| crystal | space group | case | functional | remark | result | expt. |
|---|---|---|---|---|---|---|
| vacancy-ordered double perovskite dicesium tin hexaiodide(111) slab | - | d_slab = 13.3 Å | PBE+D3 | - | calculated smallest direct gap 0.215 eV | - |
| Co | Fm-3m | (001) surface, 8.7 Å film | DFT-PBEsol | - | γ_surf 2.96 J m-2 | Co (Fm-3m): mean surface energy 1.95 J/m² (solid at melting point) |
| GaAlS3 | P-1 | Vac_{Ga}[0], 30-atom supercell | PBE+D4 | - | calculated largest energy gap near the Fermi level 0.853 eV; calculated energy gap between occupied and unoccupied states 0.160 eV | - |
| SiGe7 | P3m1 | In_{Si}, 1-in-4 replacement | AM05 | doubtful: it includes the strain energy of another functional's geometry | substitution energy E_sub 0.60 eV | - |
| WMo3S6Se2 | Pmm2 | Bi substituting for Se, 1 in 4 | PBE+D3(BJ) | doubtful: the moment doesn't fit the electron count, so bands are partly filled on this k-mesh | net magnetic moment of the simulation cell (spin only) 0.751 μB; maximum site-projected spin moment 0.100 μB | - |
| germanium | I41/amd | Vac_{Ge}[0], referenced to the elemental phases, 32 atoms per supercell, biaxial ε_∥ = +0.5% in (001) | GFN1-xTB (tight binding) | - | energy of formation 0.92 eV | Ge (Fd-3m): vacancy formation energy 192.9 kJ/mol |
| aluminium antimonide(110) slab | F-43m | d_slab = 6.6 Å | DFT-r2SCAN | doubtful: it includes the strain energy of another functional's geometry | γ_surf 0.69 J m-2 | - |
| SrMgSeTe | R3m | Vac_{Te}[0], 28-atom supercell | DFT-PBE | - | mean radial shift ⟨Δr⟩ of the defect's first neighbours (negative if inward) -0.283 Å; max. displacement of host atoms 0.602 Å | - |
| o-hafnium(IV) oxide | Pca21 | - | PBE0@PBE | - | calculated band gap 6.92 eV | HfO2 (amorphous): band gap 5.7 eV (electron energy loss spectroscopy) |
| CsRbAu2Se2 | - | thin film exposing the (010) face, roughly 11 angstroms thick, using the ordered phase's crystallographic axes, outermost rubidium atoms replaced by sodium | HSE06@PBE | - | ionization potential 4.88 eV | - |
| epsilon-gallium monotelluride | - | free-standing 2D crystal, 2-layer slab | optB86b-vdW | - | ionization potential 5.05 eV | GaTe (C2/m): ionisation energy 4.95 eV |
| Ge3Si | P-1 | Vac_{Si}[0] (next to 4 Ge), Ge-rich limit, 32-atom supercell | MACE-MPA-0 (machine-learned potential) | - | energy of formation 1.84 eV | - |
| SnSi2CGe2(100) slab | Imm2 | d_slab = 5.4 Å | PET-MAD-S 1.6 (machine-learned potential) | - | γ_surf 0.83 J m-2 | - |
| InGaSSe | R3m | free-standing 2D crystal, 1-layer | HSE03 | - | ionization potential 6.26 eV | - |
| In2Al3P4As | R3m | - | DFT-r2SCAN | - | a 4.019 Å; lattice parameter c 49.23 Å | - |
| MgZnO2(11-20) slab | P3m1 | d_slab = 6.5 Å | HSE06@PBE | - | calculated band gap 4.00 eV | Mg0.5Zn0.5O (alloy): band gap 4.5 eV (film) |
| zirconium orthogermanate(010) slab | Cmmm | d_slab = 13.5 Å | DFT-r2SCAN | - | calculated band gap 1.83 eV | - |
| GaAl2N3 | Cm | Vac_{Ga}[0] (site 2 of 2), 36-atom supercell | HSE06@PBE | - | calculated largest energy gap near the Fermi level 2.206 eV; calculated energy gap between occupied and unoccupied states 0.563 eV; net magnetic moment of the simulation cell (spin only) 3 μB; maximum site-projected spin moment 0.228 μB | GaAl2N3 (alloy, P63mc): band gap 4.87 eV (film, optical transmittance and reflectance) |
| gamma-tin difluoride(001) slab | - | d_slab = 6.2 Å | SevenNet-l3i5 (machine-learned potential) | doubtful | γ_surf 0.32 J m-2 | - |
| NiCu(001) slab | P4/nmm | d_slab = 7.0 Å | DFT-PBEsol | - | γ_surf 1.82 J m-2 | - |
| Hf4N3(11-20) slab | R3m | d_slab = 4.8 Å | DFT-r2SCAN | - | average DOS within approximately ±0.2 eV of the Fermi level 0.615 states/eV per atom | - |
| InGaP2 | P3m1 | (11-20) surface, 4.0 Å film | PBEsol+D3 | doubtful: it includes the strain energy of another functional's geometry | γ_surf 0.75 J m-2 | - |
| CuPt-type Ga2AsSb(11-20) slab | - | d_slab = 8.5 Å | PET-OMat-S (machine-learned potential) | - | γ_surf 0.44 J m-2 | - |
| CdO | F-43m | (110) surface, 14.2 Å film | DFT-PBE | doubtful: it includes the strain energy of another functional's geometry | γ_surf 0.74 J m-2 | CdO (Fm-3m): mean surface energy 0.5 J/m² (rough surface enthalpy from heat of dissolution of powder, heat of solution calorimetry) |
| LiSrAlIn2P4 | P-42m | - | DFT-PBE | doubtful: it includes the strain energy of another functional's geometry | E_form -0.49 eV per atom | - |
| chalcopyrite CdSnAs2 | I-42d | (110) surface, 8.6 Å film | DFT-PBE | - | ionization potential 4.91 eV | - |
| In2PAs(11-20) slab | P3m1 | d_slab = 4.2 Å | DFT-PBE | - | ionization potential 5.35 eV | - |
| Sb4SeTe5 | P2/m | free-standing 2D crystal, 2-layer slab | DFT (LDA) | - | electron affinity 4.42 eV | - |
| TiNbSi4(110) slab | F222 | d_slab = 4.1 Å | DFT-PBEsol | doubtful | average DOS within approximately ±0.2 eV of the Fermi level 0.740 states/eV per atom | - |
| ZrTiSi4(110) slab | F222 | d_slab = 6.4 Å | DFT-PBE | - | average DOS within approximately ±0.2 eV of the Fermi level 0.528 states/eV per atom | - |
| LaPtIn | P-62m | - | TPSS | doubtful: it includes the strain energy of another functional's geometry | E_form -0.95 eV per atom | - |
| beta-tritin tetranitride | P63/m | - | DFT-r2SCAN | doubtful: it includes the strain energy of another functional's geometry | E_form 0.21 eV per atom | - |